Calculated properties

According to PBE, the fluorite-type cobalt disilicide(110) surface (7.6 Å film) has a work function φ of 4.95 eV. In the lab, CoSi2 (Fm-3m) shows a work function of 4.62 eV (polycrystal).

At the PBEsol level, triclinic SnSi₂S₂O₄ in P1 (remark: doubtful) shows a hole effective mass (harmonic mean over directions) of 1.992 mₑ.

At the WC level, the (001) surface of Pt2Mo-type VNi2 in Immm (15.0 Å film) (remark: doubtful: it includes the strain energy of another functional's geometry) shows a surface formation energy of 3.04 J/m2.

According to r2SCAN+rVV10, Cu substituting for Au in Au in Fm-3m (1 in 27) (remark: doubtful) has a DOS near E_F (about ±0.4 eV) of 0.327 states/eV per atom.

At the PBEsol level, tetragonal HfTaC₂ in P4/mmm shows a unit-cell edge length a of 3.197 angstrom, a unit-cell parameter c of 4.509 angstrom, a density of 13.82 g/cm³, a mean nearest-neighbour distance of 2.254 angstrom and a smallest interatomic separation of 2.254 angstrom. As measured, Ta0.5Hf0.5C (alloy, rock salt, Fm-3m) has a density of 13.6 g/cm³ (X-ray diffraction).

According to vdW-DF-C09, rhombohedral Mg₄Cd₈Zn₈TeS₁₉ in R3m has a calculated largest gap near E_F of 1.531 eV and a calculated ε(lowest unoccupied) − ε(highest occupied) of 1.531 eV.

According to PBEsol, the rocksalt table salt(110) surface (9.9 Å film) has a mean nearest-neighbour distance of 2.739 angstrom, a slab thickness between the outermost nuclei of 7.927 angstrom and a smallest interatomic separation of 2.693 angstrom.

According to r²SCAN, the orthorhombic titania(001) surface in Pnma (13.5 Å film) has an ionization energy of 6.89 eV. When TiO2 (P42/mnm) is measured, the ionisation energy is 7.36 eV (single crystal, (001) face, photoelectron spectroscopy).

At the rev-vdW-DF2 level, a sheet of monoclinic SnGeSb₄Te₈ in P2/m (1 layer) shows an E_form of -0.10 eV per atom.

According to AM05, rocksalt yttrium mononitride in Fm3̄m has a V/N of 14.3 Å³ per atom. Experimentally, YN (Fm-3m) has a volume of 14.50 Å³/atom (diffraction).

According to RPBE, a neutral carbon antisite on the silicon site (site 2 of 3) in 6H-carborundum in P6₃mc (48-atom cell, C-rich) (remark: doubtful: it includes the strain energy of another functional's geometry) has a formation energy of 2.72 eV.

According to PBEsol+D3(BJ), t-barium tin tetrafluoride has a V/N of 16.3 Å³ per atom.

According to PW91, orthorhombic Ga₃As₂N in Cmc2₁ has an energy of mixing ΔE_mix (reference states: GaN and GaAs, both in space group P63mc) of 111.5 meV/atom.

At the PBE level, indium at the tin position in tetragonal dibarium stannate in I4/mmm (1 in 5) shows a total magnetic moment per cell of 0.995 Bohr magnetons and a maximum local spin moment of 0.077 Bohr magnetons.

According to HSE03, a (100) film of germanium monotelluride (about 12 Å thick, with Pb for the outermost Ge) has an EA of 3.37 eV.

According to PET-OMat-S (machine-learned potential), orthorhombic CoNiCu in Imm2 has a bulk modulus K of 180 GPa.